Computed values

## TiSe₂ (Fd-3m), (001) face, 12.6-Å-thick slab
HISS results
computed smallest direct gap: 0.514 eV
measured: TiSe2 (P-3c1): band gap 0.11 eV (film, 2 layers, 10 K, ARPES)

## ordered SnS₀.₂₅Se₁.₇₅ (Cm), 2D form, 2 monolayers
r2SCAN-L results
computed smallest direct gap: 1.054 eV

## NaLi2Sb (Fm-3m)
r2SCAN+rVV10 results
computed smallest direct gap: 2.433 eV

## NiPt₂Ti₃Ge₃ (P3m1), (11-20) face, 4.1-Å-thick slab
DFT-HSE06 results
computed smallest direct gap: 0.681 eV

## AlTaN₂ (P3m1), (11-20) face, 4.7-Å-thick slab
HSEsol results
remark: doubtful
computed smallest direct gap: 0.765 eV

## GaZn₂AgS₄, (100)-oriented film, t_film ≈ 11 Å, surface ∥ parent {110}_tet, Se replacing the outermost S
DFT-HSE06 results
computed smallest direct gap: 2.353 eV

## ordered Sr₀.₅Ca₀.₅O (P4/mmm), (110) face, 12.4-Å-thick slab
DFT (LDA) results
computed smallest direct gap: 3.113 eV

## AgKSe (P4/nmm), (100) face, 13.3-Å-thick slab
HSEsol results
computed smallest direct gap: 1.348 eV

## Cs4TlCl5 (I4), (110) surface, 7.6 Å film
DFT (LDA) results
computed smallest direct gap: 3.825 eV

## CaMgS2 (Cmcm), (001) surface, 13.7 Å film
HISS results
computed smallest direct gap: 4.775 eV

## Rb2PdSSe (Cmc21), (100) surface, 3.7 Å film
DFT-r2SCAN results
computed smallest direct gap: 0.930 eV

## InAuTe₂ (P2₁), (100) face, 20.5-Å-thick slab
DFT-r2SCAN results
computed smallest direct gap: 0.877 eV